Computed values

## rhombohedral As3Se2 in R-3m, No. 166
MS0 results
density of states within about 0.4 eV of the Fermi energy: 0.412 states/eV per atom

## orthorhombic NbRu3Ni2Al4 in Amm2, No. 38, neutral niobium-site vacancy, 40-atom supercell
HSEsol results
density of states within about 0.4 eV of the Fermi energy: 0.217 states/eV per atom

## trigonal ZrWMo2S8 in P3m1, No. 156, indium substitutional on molybdenum (site 2 of 2), 1/8 substitution
HSE06 hybrid DFT results
density of states within about 0.4 eV of the Fermi energy: 0.156 states/eV per atom

## tetragonal Cu3InSe4 in I-42m, No. 121, (100)-oriented surface, 5.6 Å slab
HSE06 hybrid DFT results
conduction band minimum below the vacuum level: 4.08 eV

## rhombohedral Y3Ag2Al7 in R-3m, No. 166
r2SCAN meta-GGA results
density of states within about 0.4 eV of the Fermi energy: 0.342 states/eV per atom

## hexagonal Y3NiCu2Al3 in P-62m, No. 189
optPBE-vdW results
density of states within about 0.4 eV of the Fermi energy: 0.746 states/eV per atom

## monoclinic Ba4Au5Ge3 in Cm, No. 8, neutral barium-site vacancy (next to 6 Au, 1 Ba and 6 Ge), 36-atom supercell
HSE06 hybrid DFT results
density of states within about 0.4 eV of the Fermi energy: 0.322 states/eV per atom

## rhombohedral Ca2RhZn3 in R-3m, No. 166, neutral zinc-site vacancy, 24-atom cell, chemical potentials of the pure elements
MS2 results
remark: doubtful: it includes the strain energy of another functional's geometry
defect formation enthalpy ΔHf: 1.32 eV

## MnP-type platinum silicide
DFT (PBEsol) results
θD^el: 333.2 K

## tetragonal Y3AgZn2 in P4/mmm, No. 123, (110)-oriented surface, 5.0 Å slab
DFT (PBEsol) results
surface energy γ: 1.20 J/m²

## monoclinic In5Al2As4Sb3 in Cm, No. 8
r2SCAN meta-GGA results
lattice parameter a: 31.27 Å
lattice constant b: 4.371 Å
lattice parameter c: 6.162 Å

## double perovskite Ba2MgMoO6, chlorine substitutional on oxygen, 1/24 substitution
HSE06 hybrid DFT results
remark: doubtful: the cells may be in different spin or electronic states, so their differences needn't come from the stated change
theoretical largest gap near EF: 3.159 eV
net spin magnetization integrated over the cell: 0.000 Bohr magnetons
maximum site-projected spin moment: 0.256 Bohr magnetons
experimental value: undoped Ba2MgMoO6 (Fm-3m): band gap = 2.7 eV (powder, diffuse reflectance)